First-principles data

We ran DFT (PBEsol) on nitrogen at the oxygen position (N_{O}) (site 2 of 3) in SrHfV2O8 [C2/m] (1 in 32) and found that its total magnetic moment per cell is 1 μ_B and its maximum local spin moment is 0.520 μ_B. When the neutral aluminum vacancy (V_{Al}) in IrAlF6 [R-3] (32-atom cell) is calculated with DFT (LDA), the total magnetic moment per cell is 3 μ_B and the maximum local spin moment is 0.579 μ_B. We ran DFT (r2SCAN) on nickel at the chromium position (Ni_{Cr}) in HCrO2 [Pc] (1 in 12) and found that its total magnetic moment per cell is 0.011 μ_B and its maximum local spin moment is 2.537 μ_B. When aluminum at the molybdenum position (Al_{Mo}) in tetragonal SrMoO4 (1 in 4) is calculated with revTPSS, the total magnetic moment per cell is 3 μ_B and the maximum local spin moment is 0.563 μ_B. We ran DFT (r2SCAN) on chlorine at the selenium position (Cl_{Se}) (site 3 of 3) in Sc5TeSe5 [P-1] (1 in 15) and found that its average DOS within approximately ±0.4 eV of the Fermi level is 0.495 states/eV per atom. We ran DFT (r2SCAN) on the (010) surface of SrZnGa [Imm2] (11.3 Å film) and found that its average nearest-neighbour interatomic distance is 2.792 Å, its separation of the film's two opposite outermost atomic planes is 10.62 Å and its shortest interatomic distance is 2.503 Å. When Sc2NiIn8 [P4/mmm] is calculated with r2SCAN+rVV10, the average DOS within approximately ±0.4 eV of the Fermi level is 0.368 states/eV per atom. We ran DFT (r2SCAN) on molybdenum at the gallium position (Mo_{Ga}) in delafossite CuGaO2 (25% Mo) (remark: doubtful: two programs disagree under PBEsol) and found that its maximum local spin moment is 2.484 μ_B. When indium at the cadmium position (In_{Cd}) (site 1 of 3) in ordered Cd0.75Zn0.25Se0.5Te0.5 [Pmm2] (1 in 12) is calculated with hybrid DFT (HSE06), the calculated maximum gap around the Fermi energy is 1.097 eV and the calculated electronic gap between occupied and empty levels is 0.000 eV. We ran DFT (PBEsol) on Ir substituting for Si (site 2 of 2) in SiSe2 [P21/c] (1 in 8) (remark: doubtful) and found that its total magnetic moment per cell is 0.108 μ_B and its maximum local spin moment is 0.051 μ_B. We ran DFT (PBEsol) on a neutral Hf-on-Pd antisite in Hf2ZrPd4Si4 [C2/m] (33-atom cell, from the pure elements) and found that its E_form is 2.26 eV. When La3RhAu [Cmcm] is calculated with hybrid DFT (HSE06), the calculated band gap E_g is 0.00 eV. We ran hybrid DFT (HSE06) on the (100) surface of Ca2Au2Al [C2/c] (19.7 Å film) and found that its WF is 2.71 eV. We ran DFT (PBEsol) on InGa2Al3Sb6 [R3] and found that its E_f is -0.09 eV atom⁻¹. When the (0001) surface of Ca3Mg4 [P63/m] (10.9 Å film) is calculated with DFT (PBEsol), the γ_surf is 0.58 J/m2. We ran WC on Ta5Cr [Cmmm] and found that its average DOS within approximately ±0.2 eV of the Fermi level is 1.179 states/eV per atom. We ran PBEsol+SOC on phosphorus at the sulfur position (P_{S}) in LaAsS [Pnma] (1 in 8) (remark: doubtful: the moment doesn't fit the electron count, so bands are partly filled on this k-mesh) and found that its total magnetic moment per cell is 0.870 μ_B, its maximum local spin moment is 0.194 μ_B and its maximum absolute local orbital moment is 0.009 μ_B. We ran hybrid DFT (HSE06) on the (001) surface of MoCoGe [Pnma] (3.5 Å film) (remark: doubtful) and found that its average DOS within approximately ±0.2 eV of the Fermi level is 0.354 states/eV per atom. We ran DFT (LDA) on Cr2C [I4/mcm] (remark: doubtful: it includes the strain energy of another functional's geometry) and found that its E_f is -0.03 eV atom⁻¹. When Cs2MnSe2 [Ibam] is calculated with r2SCAN50 (remark: not the ground state), the calculated maximum gap around the Fermi energy is 5.209 eV, the calculated electronic gap between occupied and empty levels is 5.209 eV and the maximum local spin moment is 4.605 μ_B. We ran optB86b-vdW on the (010) surface of SnGeTe2 [Cm] (10.7 Å film) (remark: doubtful: it includes the strain energy of another functional's geometry) and found that its γ_surf is 0.48 J/m2. Experiment gives LuFeO3 (Pnma) a volume of 10.94 Å³/atom (diffraction). We ran DFT (PBEsol) on LuFeO3 orthoferrite (remark: doubtful) and found that its atomic volume is 10.2 A^3/atom. When Pd6MnCoPt2Ni14 [Fmm2] is calculated with PET-OMat-S (machine-learned potential), the transverse acoustic velocity v_T in polycrystalline form is 2.700 km/s and the Debye temperature derived from elastic moduli is 386.2 K. We ran BEEF-vdW on In2Sn7 [P-31m] (remark: doubtful: it includes the strain energy of another functional's geometry) and found that its E_f is 0.08 eV atom⁻¹.